Calculated properties

CuZn3W4O16 (P2) by r2SCAN+U -> net magnetic moment μ 0.04 Bohr magnetons per atom
Sc6BTe5 (C2/m) by DFT (r2SCAN) -> net magnetic moment μ 0.00 Bohr magnetons per atom
BaCeAuTeSe2 (Cmcm) by r2SCAN+rVV10 -> net magnetic moment μ 0.17 Bohr magnetons per atom
monoclinic Cs2HgU3S8 (Cm, no. 8) by r2SCAN+rVV10 -> net magnetic moment μ 0.29 Bohr magnetons per atom
orthorhombic LaMnSi2 (Pnma, no. 62) by DFT (r2SCAN) -> net magnetic moment μ 0.00 Bohr magnetons per atom [lab value: LaMnSi2 (Cmcm): net moment 0.45 μB/atom (extrapolated to infinite field, at 4.2 K, by magnetic measurements, on a polycrystal)]
tetragonal Co3RhPt12 (P4/mmm, no. 123) by DFT (r2SCAN) -> net magnetic moment μ 0.71 Bohr magnetons per atom
tetragonal EuRh2Si2 (I4/mmm, no. 139) by DFT (r2SCAN) -> net magnetic moment μ 0.00 Bohr magnetons per atom [lab value: saturation moment per atom 1.4 μB (tetragonal, single crystal, in a saturating field, SQUID magnetisation)]
trigonal Cs3Li2UBr9 (P-3m1, no. 164) by r2SCAN+U -> net magnetic moment μ 0.13 Bohr magnetons per atom